[r²SCAN] α-calcium difluoride, +2% isotropic strain within the (110) plane: cell volume per atom = 13.7 Å³/atom; vs experiment: unstrained CaF2 (Fm-3m): volume 13.58 Å³/atom (diffraction)
[r²SCAN] Ti4Se5 in I4/m: cell volume per atom = 18.9 Å³/atom
[PBEsol] Bi2InTe4Cl in C2/m: cell volume per atom = 31.9 Å³/atom
[HSE03] Pd2LaMg2 in I4/mmm: cell volume per atom = 21.7 Å³/atom
[r²SCAN] Cu2SnTe3 in Imm2, at 6 GPa: cell volume per atom = 26.2 Å³/atom
[rev-vdW-DF2] ZnPb3SeTe3 in Amm2: cell volume per atom = 33.7 Å³/atom
[SCAN+rVV10] LiGaO2 (lithium gallium oxide) in I41/amd (remark: doubtful: the cell isn't fully relaxed): cell volume per atom = 8.6 Å³/atom; vs experiment: LiGaO2 (Pna21): volume 10.75 Å³/atom (diffraction)
[HSE06] In3AlP3Sb in Pm, under uniaxial strain of -1.2% in the [100] direction: cell volume per atom = 26.2 Å³/atom
[r²SCAN] Hg7Se2Te5 in R3m: cell volume per atom = 33.8 Å³/atom
[HSE06] InAu2O4 in I41/a: cell volume per atom = 12.4 Å³/atom
[r²SCAN] GaIn3P3As in Pm, -0.75% isotropic strain within the (001) plane: cell volume per atom = 24.7 Å³/atom
[SCAN] L10 manganese aluminum, -1.6% isotropic strain within the (110) plane: cell volume per atom = 12.9 Å³/atom